Simulation summary

Compound & Space group & System & Theory & Mean atomic volume [Å3/atom] & measured \\
\hline
TiWZn$_{6}$ & P4/mmm, tetragonal & +2% biaxial strain in the (001) plane & PET-OMat-S (machine-learned potential) & 15.0 & - \\
Na$_{2}$NiCoAs$_{2}$ & P$\bar{4}$m2, tetragonal & - & DFT (PBE) & 18.1 & - \\
γ-Co$_{2}$SiO$_{4}$ & - & +3% biaxial strain in the (001) plane & SevenNet-l3i5 (machine-learned potential) & 10.1 & unstrained Co2SiO4 (Pnma): volume = 10.54 Å³/atom (diffraction) \\
ordered In$_{0.8}$Al$_{0.2}$Sb & Cm, monoclinic & - & DFT (PBE) & 35.1 & - \\
Nb$_{5}$Ga$_{13}$ & Cmmm, orthorhombic & -1% uniaxial strain along [001] & DFT (PBE) & 16.2 & unstrained Nb5Ga13 (Cmmm): volume = 15.99 Å³/atom (diffraction) \\
TaNbCN & P3m1, trigonal & -1.2% uniaxial strain along [0001] & PET-OMat-S (machine-learned potential) & 11.3 & - \\
Al$_{2}$BN$_{3}$ & P3m1, trigonal & at 2 GPa & DFT (PBEsol) & 9.0 & - \\
BN & P6$_{3}$/mmc, hexagonal & - & MS2 & 5.3 & BN (F-43m): volume = 5.91 Å³/atom (diffraction) \\